First-principles data

[rVV10] Nb2WVS8 (space group Pmm2): atomic volume = 19 Å^3/atom
[PBEsol] tetragonal calcium titanate perovskite: atomic volume = 11 Å^3/atom; vs lab value: volume 11.76 Å³/atom (298 K, diffraction)
[N12] YbIr (space group Pm-3m): atomic volume = 18 Å^3/atom; vs lab value: volume 18.73 Å³/atom (diffraction)
[PBEsol] hexagonal Sc₃RhAl₃Si₂ (space group P-62m, No. 189): atomic volume = 17 Å^3/atom
[MACE-MPA-0 (machine-learned potential)] rhombohedral InGeBr₃ (space group R-3, No. 148) (remark: doubtful: it relaxed to a cell whose proportions differ from the given one's by over 8%): atomic volume = 43 Å^3/atom
[PBEsol] tetragonal Fe₅CoRh₂ (space group I4/mmm, No. 139): atomic volume = 12 Å^3/atom
[LDA] C40 tantalum digermanide: atomic volume = 16 Å^3/atom; vs lab value: volume 15.79 Å³/atom (diffraction)
[r2SCAN] monoclinic MgCdZn₃Te₅ (space group Cm, No. 8): atomic volume = 31 Å^3/atom
[r2SCAN] Au2AgZn4 (space group C2/m): atomic volume = 17 Å^3/atom
[EAM (force field)] tetragonal WCu₅PtNi (space group I4mm, No. 107) (remark: doubtful: it relaxed to a cell whose proportions differ from the given one's by over 8%): atomic volume = 12 Å^3/atom
[PET-MAD-S 1.6 (machine-learned potential)] Ag8SbP2 (space group C2/m): atomic volume = 19 Å^3/atom
[r2SCAN+D3(BJ)] Ni5SiSeS (space group Cmcm): atomic volume = 13 Å^3/atom
[r2SCAN] Rh3Sn (space group I4/mmm): atomic volume = 15 Å^3/atom
[r2SCAN] tetragonal Ta₈BP₃ (space group P422, No. 89): atomic volume = 15 Å^3/atom
[PET-MAD-S 1.6 (machine-learned potential)] Y2Pd2Cu3 (space group C2/m): atomic volume = 18 Å^3/atom
[PET-OMAD-S (machine-learned potential)] LaSnSe (space group I4/mmm): atomic volume = 28 Å^3/atom
[r2SCAN+rVV10] Ti2CoPd (space group Cmmm): atomic volume = 14 Å^3/atom
[HSE06] monoclinic Ag₇AuCuSn₂ (space group Cm, No. 8): atomic volume = 18 Å^3/atom
[PBEsol] delta′-dititanium nitride (space group I4₁/amd, No. 141): atomic volume = 12 Å^3/atom; vs lab value: volume 12.58 Å³/atom (diffraction)
[HSE06] trigonal K₂Pb₂AsSb (space group P3m1, No. 156): atomic volume = 36 Å^3/atom
[r2SCAN] Ta2WMo (space group P4mm): atomic volume = 17 Å^3/atom
[PET-OMat-S (machine-learned potential)] tetragonal Ti₆MoNi (space group I4/mmm, No. 139): atomic volume = 16 Å^3/atom
[HSE06] orthorhombic Ba₃Os₂RuRh₃P₆ (space group F222, No. 22): atomic volume = 20 Å^3/atom
[HSE06] RbK2OCl (space group P4/mbm): atomic volume = 28 Å^3/atom